First-principles data

Within r²SCAN+U+rVV10, Tl2CuVCl6 [#164] (remark: the magnetic order is undecided) is found to have a largest atomic moment of 1.80 μB, a magnetisation of 0.10 T and a lead of parallel spins over the best other order of 0.0 meV per magnetic atom. Sr2MnTeO6 [P21/c] was studied in r2SCAN meta-GGA, where its largest atomic moment equals 4.09 μB, its magnetisation equals 0.00 T and its lead of parallel spins over the best other order equals -51 meV per magnetic atom. Within r2SCAN meta-GGA, potassium monoferrite (KFeO2) [#33] is found to have a largest atomic moment of 3.50 μB, a magnetisation of 0.00 T and a lead of parallel spins over the best other order of -453.8 meV per magnetic atom. In experiments on KFeO2 (Pbca), the ordered moment is 3.91 μB (for Fe, neutron powder diffraction). Within r²SCAN+U, RbCrICl2 [#132] is found to have a largest atomic moment of 3.57 μB, a magnetisation of 0.00 T and a lead of parallel spins over the best other order of -11 meV per magnetic atom. TiFe5Al2 [I41/amd] was studied in r2SCAN meta-GGA, where its largest atomic moment equals 2.61 μB, its magnetisation equals 1.22 T and its size of the spin polarisation at Fermi level equals 37 %. Within r2SCAN meta-GGA, KNiO [#139] is found to have a largest atomic moment of 0.85 μB, a magnetisation of 0.20 T and a lead of parallel spins over the best other order of -2 meV per magnetic atom. Within r²SCAN+U, chromium(IV) oxide (CrO2) [#87] is found to have a largest atomic moment of 1.88 μB, a magnetisation of 0.67 T, a size of the spin polarisation at Fermi level of 100 % and a lead of parallel spins over the best other order of 62 meV per magnetic atom. Measurements on CrO2 (rutile, P42/mnm) find a saturation magnetisation of 0.647 T (293 K). Within r²SCAN+U, BeCoF5 [#15] is found to have a largest atomic moment of 3.17 μB, a magnetisation of 0.00 T and a lead of parallel spins over the best other order of -45.4 meV per magnetic atom. Within r²SCAN+U, K2NaNiF6 [I4/mmm] (remark: the magnetic order is undecided) is found to have a largest atomic moment of 0.89 μB, a magnetisation of 0.09 T and a lead of parallel spins over the best other order of 0.0 meV per magnetic atom. MnThI6 [P-31c] was studied in r²SCAN+U+rVV10 (remark: the magnetic order is undecided), where its largest atomic moment equals 4.63 μB, its magnetisation equals 0.00 T and its lead of parallel spins over the best other order equals 0.0 meV per magnetic atom. Within r²SCAN+U, TlBa2UO6 [#225] is found to have a largest atomic moment of 0.88 μB, a magnetisation of 0.00 T and a lead of parallel spins over the best other order of -2.6 meV per magnetic atom. Within GGA-PBE, TiTaO4 [#65] is found to have a largest atomic moment of 0.41 μB, a magnetisation of 0.13 T, a size of the spin polarisation at Fermi level of 67 % and a lead of parallel spins over the best other order of 9 meV per magnetic atom. TaNi2B2 [I4/mmm] was studied in r2SCAN meta-GGA (remark: the magnetic order is undecided), where its largest atomic moment equals 0.16 μB, its magnetisation equals 0.00 T, its size of the spin polarisation at Fermi level equals 0.0 % and its lead of parallel spins over the best other order equals -0.9 meV per magnetic atom. Within r2SCAN meta-GGA, manganese gallium sulfide (MnGa2S4) [#82] is found to have a largest atomic moment of 4.20 μB, a magnetisation of 0.00 T and a lead of parallel spins over the best other order of -7 meV per magnetic atom. Within r²SCAN+U, Cs3NiO2(O2)2 [C2] is found to have a largest atomic moment of 0.77 μB, a magnetisation of 0.00 T and a lead of parallel spins over the best other order of -3 meV per magnetic atom. Within r²SCAN+U+rVV10, vanadium(II) oxide (VO) [#221] is found to have a largest atomic moment of 1.43 μB, a magnetisation of 0.00 T and a size of the spin polarisation at Fermi level of 0.0 %. Within r2SCAN meta-GGA, Sr3La2Mn2O9 [I4mm] (remark: the magnetic order is undecided) is found to have a largest atomic moment of 3.37 μB, a magnetisation of 0.41 T, a size of the spin polarisation at Fermi level of 100 % and a lead of parallel spins over the best other order of 3 meV per magnetic atom. Within r2SCAN meta-GGA, EuSbO4 [#13] is found to have a largest atomic moment of 5.93 μB. Within r²SCAN+U, VP2O7 [#14] (remark: the magnetic order is undecided) is found to have a largest atomic moment of 0.82 μB, a magnetisation of 0.11 T and a lead of parallel spins over the best other order of 0.0 meV per magnetic atom. Ni3Fe3O8 [#12] was studied in r2SCAN meta-GGA, where its largest atomic moment equals 3.82 μB, its magnetisation equals 0.17 T and its lead of parallel spins over the best other order equals -147 meV per magnetic atom. AlRuO4 [#30] was studied in r2SCAN meta-GGA, where its largest atomic moment equals 1.36 μB, its magnetisation equals 0.00 T and its lead of parallel spins over the best other order equals -153 meV per magnetic atom. Within r2SCAN meta-GGA, U5Ga3N [#193] is found to have a largest atomic moment of 2.31 μB, a magnetisation of 0.19 T, a size of the spin polarisation at Fermi level of 35 % and a lead of parallel spins over the best other order of -17 meV per magnetic atom. LiMnAs [#129] was studied in r²SCAN+rVV10, where its largest atomic moment equals 4.01 μB, its magnetisation equals 0.00 T and its lead of parallel spins over the best other order equals -435 meV per magnetic atom. Measurements on it find an ordered moment of 3.72 μB (tetragonal, antiferromagnetic, for Mn, 1.6 K, neutron powder diffraction). Na6VBr8 [#225] was studied in r²SCAN+U+rVV10 (remark: the magnetic order is undecided), where its largest atomic moment equals 2.62 μB, its magnetisation equals 0.09 T and its lead of parallel spins over the best other order equals 0.0 meV per magnetic atom. Within r2SCAN meta-GGA, LiAgCr2S4 [#8] is found to have a largest atomic moment of 2.86 μB and a magnetisation of 0.51 T. Within r2SCAN meta-GGA, CrZnP [#62] is found to have a largest atomic moment of 3.46 μB, a magnetisation of 0.00 T, a size of the spin polarisation at Fermi level of 0.0 % and a lead of parallel spins over the best other order of -211 meV per magnetic atom. Within r²SCAN+rVV10, KTcO2F [#123] is found to have a largest atomic moment of 1.30 μB, a magnetisation of 0.00 T, a size of the spin polarisation at Fermi level of 0.0 % and a lead of parallel spins over the best other order of -217.5 meV per magnetic atom. Within r2SCAN meta-GGA, OsHg [#123] is found to have a largest atomic moment of 1.60 μB, a magnetisation of 0.58 T, a size of the spin polarisation at Fermi level of 30 % and a lead of parallel spins over the best other order of 43 meV per magnetic atom. K2CoMnS4 [#22] was studied in r2SCAN meta-GGA, where its largest atomic moment equals 3.15 μB and its magnetisation equals 0.00 T. Within r2SCAN meta-GGA, Gd2Co7-type La2Ni7 is found to have a largest atomic moment of 0.46 μB, a magnetisation of 0.12 T and a size of the spin polarisation at Fermi level of 42 %. Experiment gives La2Ni7 (P63/mmc) a saturation moment per atom of 0.06778 μB (polycrystal, in a saturating field, 5 K, magnetisation to 9 T). Experiment gives La2Ni7 (hexagonal Ce2Ni7 type, P63/mmc) an ordered moment of 0.12 μB (single crystal, for Ni, magnetization). manganese monoxide (MnO) [#119] was studied in r2SCAN meta-GGA, where its largest atomic moment equals 3.86 μB, its magnetisation equals 0.00 T and its lead of parallel spins over the best other order equals -276.8 meV per magnetic atom. When MnO (rhombohedrally distorted rocksalt, antiferromagnetic, Fm-3m) is measured, the ordered moment is 4.55 μB (for Mn, 7.7 K, neutron powder diffraction). Fe4BeP [#97] was studied in r2SCAN meta-GGA, where its largest atomic moment equals 2.50 μB, its magnetisation equals 1.70 T, its size of the spin polarisation at Fermi level equals 45 % and its lead of parallel spins over the best other order equals 104.6 meV per magnetic atom.